{"compound": "intermetallic CoGa3", "space_group": "P42/mnm, tetragonal", "system": "-2% uniaxial strain along [100]", "method": "DFT (PBE)", "volume [Å³/atom]": 15.8, "experiment": "unstrained CoGa3 (P42/mnm): volume = 15.60 Å³/atom (diffraction)"}
{"compound": "In2BrI", "space_group": "Cm", "system": "+2% biaxial strain in the (001) plane, other dimensions held", "method": "DFT-LDA", "electron effective mass [m_e]": 0.19}
{"compound": "scandium zinc indium oxide ScZnInO4", "space_group": "R3m, rhombohedral", "method": "DFT (PBEsol)", "lattice constant a [Å]": 3.392, "lattice constant c [Å]": 26.36, "density [g/cm³]": 5.482, "mean distance to the nearest neighbour [Å]": 2.025, "shortest distance from O to its first shell of neighbours [Å]": 1.959, "longest distance from O to its first shell of neighbours [Å]": 2.227}
{"compound": "NaSbTe2", "space_group": "P3m1, trigonal", "method": "GW (G₀W₀@PBE)", "calculated smallest direct gap [eV]": 0.616, "experiment": "NaSbTe2 (alloy, Fm-3m): band gap = 0.47 eV"}